Computed values

Within GGA-PBEsol, Al5N4As in I-4 (remark: doubtful) is found to have an orientationally averaged effective hole mass (harmonic average) of 1.642 m_0. SrFeZrTiO6 in F-43m (in the SrCaZrTiO6 lattice) was studied in GGA-PBE, where its electronic density of states near the Fermi level (within about 0.2 eV) equals 0.406 states/eV per atom, its spin polarisation of the electronic states near the Fermi level equals -100 % and its largest local magnetic moment (spin contribution) equals 3.547 μB. NbWMo3 in Fmm2 (+1% equibiaxial strain in (001)) was studied in GGA-PBEsol, where its calculated band gap equals 0.00 eV. PbAl2HfO6 in I-42m (under 10 GPa pressure) was studied in LDA, where its calculated direct band gap equals 3.186 eV. Within GGA-PBEsol, tetragonal rutile stannic oxide (remark: without LO-TO splitting) is found to have an ω_max(Γ) of 733 1/cm. In the lab, SnO2 (P42/mnm) shows a highest zone-centre phonon of 777 cm⁻¹ (rutile, single crystal, B2g mode). Within r2SCAN+D4, Na9Ga4 in Cmcm (+1% equibiaxial strain in (001)) is found to have a calculated band gap of 0.00 eV. Within GGA-PBEsol, alpha-zirconium in P63/mmc (-1.2% equibiaxial strain in (0001)) (remark: without LO-TO splitting) is found to have an ω_max(Γ) of 168 1/cm. HfGeW2O10 in Pmm2 was studied in GGA-PBEsol, where its cell volume per atom equals 12.5 Å3/atom. Ti3Mo3Al2C4 in P3m1 was studied in r²SCAN, where its cell volume per atom equals 12.4 Å3/atom. Within GGA-PBE, MnO2 in P42nm (remark: doubtful) is found to have an orientationally averaged effective hole mass (harmonic average) of 2.118 m_0. EuBi3 in P4/mmm was studied in WC, where its electronic density of states near the Fermi level (within about 0.4 eV) equals 1.099 states/eV per atom and its largest local magnetic moment (spin contribution) equals 6.745 μB. Within GW (G₀W₀@PBEsol), lonsdaleite (carbon) (under 2 GPa pressure) is found to have a calculated direct band gap of 6.650 eV. As measured, C (Fd-3m) at ambient pressure has a smallest direct gap of 7.3 eV (ultraviolet reflectance with Kramers-Kronig analysis). CSiO4 in F-43m was studied in GGA-PBEsol, where its speed of sound (longitudinal, polycrystalline) equals 11.38 km s⁻¹, its isotropic aggregate VS equals 5.735 km s⁻¹ and its elastic Debye temperature θD equals 806.4 K. Within GFN1-xTB (tight binding), 4H-silicon carbide (-1.6% equibiaxial strain in (0001)) is found to have a cell volume per atom of 11.0 Å3/atom. Measurements on unstrained SiC (R3m) find a volume of 10.33 Å³/atom (diffraction). Within GGA-PBEsol, Ba2ZrPbO6 in Fm-3m (+1% equibiaxial strain in (111)) is found to have a calculated direct band gap of 2.255 eV. Cr3BGe in I4/mcm was studied in GGA-PBE, where its cell volume per atom equals 12.1 Å3/atom. CoNi3Si8 in Pmmm (+1.2% strain applied along the [001] axis) was studied in GGA-PBEsol, where its calculated band gap equals 0.00 eV. SnZnO2 in P3m1 was studied in GGA-PBEsol, where its density equals 6.055 g/cm3, its average nearest-neighbor distance ⟨dNN⟩ equals 2.062 Å, its lattice parameter a equals 3.296 Å, its c equals 18.90 Å and its average distance from the Sn site to its 4 nearest neighbors equals 2.336 Å. Ba2SnMnO6 in P4/mmm was studied in SevenNet-l3i5 (machine-learned potential) (remark: not the ground state), where its cell volume per atom equals 13.8 Å3/atom. LiAlS2 in P3m1 was studied in GGA-PBEsol (remark: without LO-TO splitting), where its ω_max(Γ) equals 563 1/cm. Within LAK, HfTiSi4 in C2/m is found to have an electronic density of states near the Fermi level (within about 0.4 eV) of 0.231 states/eV per atom. Within GGA-PBEsol, IrNi3GeSi3 in Pm (-0.75% equibiaxial strain in (001)) is found to have a lattice parameter a of 5.187 Å, a lattice constant b of 3.365 Å, a c of 5.850 Å, a density of 8.542 g/cm3, an average nearest-neighbor distance ⟨dNN⟩ of 2.313 Å and a shortest bond length from Ge to its first coordination sphere of 2.304 Å. TiGe in P63/mmc was studied in GGA-PBE (remark: doubtful), where its cell volume per atom equals 21.7 Å3/atom. Within GGA-PBEsol, tungstic oxide in P4/nmm (-3% equibiaxial strain in (001)) is found to have a cell volume per atom of 13.6 Å3/atom. When unstrained WO3 (P4/nmm) is measured, the volume is 13.83 Å³/atom (diffraction).